First-principles data

At the r2SCAN+rVV10 level, Se4 Si1 Sn1 (P-42c) shows a cell volume per atom of 28 Å³ per atom.
According to r2SCAN, Bi1 F1 O3 S1 (P21/m) has a cell volume per atom of 17 Å³ per atom.
According to r2SCAN+rVV10, CsCuAmS3 (Cmcm) has a cell volume per atom of 26 Å³ per atom.
At the r2SCAN+rVV10 level, Be1 Rb2 Se4 Ti1 (Fddd) shows a cell volume per atom of 30 Å³ per atom.
According to r2SCAN+rVV10, Ba4GaN (C2/m) has a cell volume per atom of 37 Å³ per atom.
According to r2SCAN+rVV10, Fe2TaS3 (P21/m) has a cell volume per atom of 18 Å³ per atom.
According to r2SCAN+U, CuCo2F9 (C2) has a cell volume per atom of 13 Å³ per atom.
At the r2SCAN level, Li7 Np1 Se6 (R3) shows a cell volume per atom of 21 Å³ per atom.
At the r2SCAN+U level, F4 Mn1 Sr1 (Cmc21) shows a cell volume per atom of 15 Å³ per atom.
Measurements on C10H10N2 (P21) find a volume of 9.71 Å³/atom (200 K, diffraction). At the r2SCAN+rVV10 level, C10H10N2 (P21) shows a cell volume per atom of 9 Å³ per atom.
According to r2SCAN, Al6 Mn1 Si2 (P-62m) has a cell volume per atom of 15 Å³ per atom.
At the r2SCAN level, Ga1 Ni8 Y3 (R3m) shows a cell volume per atom of 14 Å³ per atom.
According to r2SCAN+rVV10, TlAg2GaTe4 (I-4) has a cell volume per atom of 32 Å³ per atom.
According to r2SCAN+rVV10, F6 S1 Sn4 (Cmc21) has a cell volume per atom of 20 Å³ per atom.
According to r2SCAN+rVV10, As2 Pd1 Sr2 (C2/m) has a cell volume per atom of 25 Å³ per atom.
Experimentally, Ce1 In3 (Pm-3m) has a volume of 25.80 Å³/atom (diffraction). According to r2SCAN, Ce1 In3 (Pm-3m) has a cell volume per atom of 26 Å³ per atom.
According to r2SCAN, Pd1 Si3 Y2 (Fmmm) has a cell volume per atom of 19 Å³ per atom.
At the r2SCAN level, As2 Fe2 N1 Sr2 (C2/m) shows a cell volume per atom of 20 Å³ per atom.
At the r2SCAN level, Ag1 Mn2 Pd3 (P4/mmm) shows a cell volume per atom of 15 Å³ per atom.
At the r2SCAN level, Pd4GaSn2 (P1) shows a cell volume per atom of 17 Å³ per atom.
According to r2SCAN, Ba1 Ga3 Pd1 Pt1 (Cmcm) has a cell volume per atom of 23 Å³ per atom.
At the r2SCAN level, O6 Pb1 Se2 (P21/c) shows a cell volume per atom of 16 Å³ per atom.
At the r2SCAN level, BiAlIrO6 (P-31c) shows a cell volume per atom of 12 Å³ per atom.
At the r2SCAN level, Ba2 Cu2 F2 S1 Te1 (P4mm) shows a cell volume per atom of 21 Å³ per atom.